Computed values

| formula | symmetry | case | method | remark | result | measured |
|---|---|---|---|---|---|---|
| ScCaSi | P4/nmm, #129 | - | MACE-MPA-0 (machine-learned potential) | - | wavenumber of the lowest-lying optical phonon at the Brillouin zone centre (negative if imaginary) 111.2 cm^-1 | - |
| Ir₂Cr₁₅Tb₂ | R3̄m, #166 | - | DFT (PBE) | - | volume 13.8 Å3/atom | - |
| MgZnO2 | Pmn21 | +1% uniaxial strain along [010] | mBJ | doubtful | hole conductivity effective mass (directional harmonic mean) 1.341 mₑ | - |
| ordered Hf₀.₆Zr₀.₄N | Immm, #71 | - | SevenNet-l3i5 (machine-learned potential) | - | volume 11.9 Å3/atom | - |
| RuIn3 | P42/mnm | - | DFT (PBE) | - | lattice constant a 7.089 Å; lattice constant c 7.366 Å; mass density 7.994 g/cm^3; mean distance to the closest neighbouring atom 2.696 Å; shortest Ru–X distance (X in the first shell) 2.681 Å; longest Ru–neighbour distance in the first coordination sphere 3.107 Å | a = 6.995, c = 7.236 Å (powder X-ray diffraction) |
| Mg₆S₅Se | P3m1, #156 | (101̄0) plane strained biaxially by +2% | DFT-LDA | - | calculated smallest direct gap 2.271 eV | - |
| ordered Al₀.₂₅In₀.₇₅As | P4̄3m, #215 | fixed AlGa₃As₄ cell | DFT (r2SCAN) | - | mean distance to the closest neighbouring atom 2.398 Å; mean bond length between the In site and its 4 nearest neighbours 2.496 Å | - |
| NbTaO₅ | Pmc2₁, #26 | - | PW91 | - | E_f -2.78 eV per atom | - |
| Ni7AuIn4 | P-6m2 | at 4 GPa | DFT (PBEsol) | - | density of states within about 0.4 eV of the Fermi energy 0.656 states/eV per atom | - |
| ReBaO₃ | Pm3̄m, #221 | (111) plane strained biaxially by +1.5% | DFT (PBE) | - | volume 13.5 Å3/atom | - |
| ZnLa₂Ge₃Si₃ | Amm2, #38 | - | DFT (PBEsol) | - | volume 20.6 Å3/atom | - |
| CuNa₂Cl₃ | P3̄m1, #164 | - | optB88-vdW | - | wavenumber of the lowest-lying optical phonon at the Brillouin zone centre (negative if imaginary) 21.84 cm^-1 | - |